{"formula": "KS", "sg": "P-62m", "xc": "DFT (LDA)", "E_f [eV per atom]": -1.18, "observed": "formation enthalpy -432.2 kJ/mol for K2S2 (298 K)"}
{"formula": "ordered W0.5Mo0.5Se2", "sg": "#51", "case": "two-dimensional (2D) nanosheet, 2 layers thick", "xc": "optB88-vdW", "valence band maximum below the vacuum level [eV]": 5.18}
{"formula": "1T-Nb2CS2", "sg": "#164", "xc": "PBE+rVV10L", "remark": "doubtful: it includes the strain energy of another functional's geometry", "E_f [eV per atom]": -0.92}
{"formula": "ScSbSeTe2", "sg": "#160", "case": "two-dimensional (2D) nanosheet, 3 layers thick", "xc": "HSE03", "calculated Eg [eV]": 0.00}
{"formula": "Ga3AlN4", "sg": "P3m1", "case": "Mg substituting for Al, 1 in 4", "xc": "PET-OMat-S (machine-learned potential)", "substitutional energy [eV]": 2.31}
{"formula": "face-centered cubic platinum", "xc": "DFT-PBEsol", "remark": "doubtful", "density of electronic states g(E) within roughly 0.4 eV on either side of the Fermi level [states/eV per atom]": 1.549}
{"formula": "ordered PtGe0.5Si0.5", "sg": "#51", "case": "(100) face, 7.5 Å slab", "xc": "DFT-r2SCAN", "E_vac − EF [eV]": 5.01}
{"formula": "LuTaS2Se2", "sg": "#6", "case": "two-dimensional (2D) nanosheet, 1-layer", "xc": "PBE+D3(BJ)", "E_vac − EF [eV]": 5.67}
{"formula": "wurtzite cadmium sulfide", "sg": "#186", "case": "(10-10) face, 14.3 Å slab", "xc": "DFT-r2SCAN", "conduction band minimum below the vacuum level [eV]": 4.41, "observed": "CdS (P63mc): electron affinity 4.5 eV (approximate value)"}
{"formula": "MnFeCo", "sg": "#107", "case": "(100) face, 5.6 Å slab", "xc": "PET-OMat-S (machine-learned potential)", "surface energy per unit area [J/m2]": 2.47}
{"formula": "Cu3BrI2", "sg": "#44", "case": "(100) face, 6.3 Å slab", "xc": "PET-OMAD-S (machine-learned potential)", "surface energy per unit area [J/m2]": 0.08}
{"formula": "TiSiGe", "sg": "#13", "case": "(001) face, 4.2 Å slab", "xc": "revPBE", "remark": "doubtful: it includes the strain energy of another functional's geometry", "surface energy per unit area [J/m2]": 1.61}
{"formula": "W2MoS4Se2", "sg": "#8", "xc": "r2SCAN+D3(BJ)", "E_f [eV per atom]": -0.89}
{"formula": "α-cristobalite silica", "sg": "#92", "case": "(100) face, 12.7 Å slab", "xc": "DFT-PBE", "calculated min. direct gap [eV]": 2.420, "observed": "bulk SiO2 (P42/mnm): optical gap 8.75 eV (single crystal, 290 K, optical absorption threshold)"}
{"formula": "Bi2Te2Se", "case": "neutral antisite tellurium on the selenium sublattice in a sheet, supercell of 35 atoms at an in-plane biaxial strain of -1%, chemical potentials of the pure elements", "xc": "MACE-MPA-0 (machine-learned potential)", "defect formation energy [eV]": 0.48}
{"formula": "SnPbGe2F8", "sg": "P1", "xc": "SevenNet-l3i5 (machine-learned potential)", "remark": "doubtful: it includes the strain energy of another functional's geometry", "E_f [eV per atom]": -2.25}
{"formula": "Nb2WMo2", "sg": "#12", "case": "(100) face, 6.5 Å slab", "xc": "DFT-PBEsol", "average nearest-neighbor distance [angstrom]": 2.634, "distance between the top and bottom atomic planes of the slab [angstrom]": 4.922, "shortest interatomic distance [angstrom]": 2.621}
{"formula": "GeSi2N4", "sg": "#6", "xc": "DFT-PBE", "cell parameter a [angstrom]": 7.803, "unit-cell parameter b [angstrom]": 2.985, "lattice constant c [angstrom]": 7.813}
{"formula": "Sn2PbSeTe2", "sg": "#156", "case": "(11-20) face, 8.8 Å slab", "xc": "DFT-PBEsol", "surface energy per unit area [J/m2]": 0.33}
{"formula": "monoclinic calcium carbide-II", "case": "(010) face, 8.2 Å slab", "xc": "DFT-r2SCAN", "surface energy per unit area [J/m2]": 0.95}
{"formula": "rock-salt manganese(II) oxide", "sg": "#225", "xc": "DFT-PBE", "remark": "not the ground state", "average volume per atom [Å3/atom]": 11.0, "observed": "volume 11.02 Å³/atom (diffraction)"}
{"formula": "SrAuSi3", "sg": "#107", "case": "(100) face, 4.4 Å slab", "xc": "DFT-r2SCAN", "E_vac − EF [eV]": 4.08}
{"formula": "ordered CdSe0.5Te0.5", "sg": "#156", "case": "(11-20) face, 6.8 Å slab", "xc": "DFT-PBE", "average nearest-neighbor distance [angstrom]": 2.674, "distance between the top and bottom atomic planes of the slab [angstrom]": 5.057, "shortest interatomic distance [angstrom]": 2.600}
{"formula": "Pd3P2S8 (palladium thiophosphate)", "sg": "#164", "case": "two-dimensional (2D) nanosheet, 1-layer", "xc": "PBE+D3(BJ)", "conduction band minimum below the vacuum level [eV]": 4.58}
{"formula": "Ga3Al3N4As2", "sg": "#1", "case": "nitrogen-site silicon (site 3 of 4), on 1 of 8 sublattice sites", "xc": "DFT-PBE", "cell parameter a [angstrom]": 3.506, "unit-cell parameter b [angstrom]": 5.939, "change in average atomic volume [%]": 5.498}
{"formula": "InAs", "case": "(001) film, about 14 Å thick, with N for the outermost As", "xc": "DFT (LDA)", "density of electronic states g(E) within roughly 0.2 eV on either side of the Fermi level [states/eV per atom]": 0.693}
{"formula": "Li4MgHg2Ge", "sg": "#160", "case": "mercury-site aluminum (8-fold site), on 1 of 8 sublattice sites", "xc": "DFT-r2SCAN", "density of electronic states g(E) within roughly 0.4 eV on either side of the Fermi level [states/eV per atom]": 0.220}
{"formula": "VWN2", "sg": "#44", "case": "neutral vacant nitrogen site, 32-site supercell, all Δμ = 0 relative to the elemental phases", "xc": "r2SCAN+SOC", "remark": "doubtful: it includes the strain energy of another functional's geometry", "defect formation energy [eV]": 2.29}
{"formula": "LaNi4Zn", "sg": "P-6m2", "xc": "PET-OMat-S (machine-learned potential)", "average volume per atom [Å3/atom]": 14.8}
{"formula": "delta-GaSe", "sg": "P63mc", "case": "sheet, 2 layers", "xc": "PBE0@PBE", "calculated Eg [eV]": 3.03, "observed": "GaSe (P63mc): band gap 3.5 eV (film, 1 layer, 77 K, scanning tunnelling spectroscopy)"}
{"formula": "SnSi3Ge3C", "sg": "#8", "xc": "PET-MAD-S 1.6 (machine-learned potential)", "B0 [GPa]": 82}
{"formula": "InGaSeTe", "sg": "C2", "case": "(100) surface, 4.2 Å film", "xc": "DFT-PBE", "valence band maximum below the vacuum level [eV]": 5.29}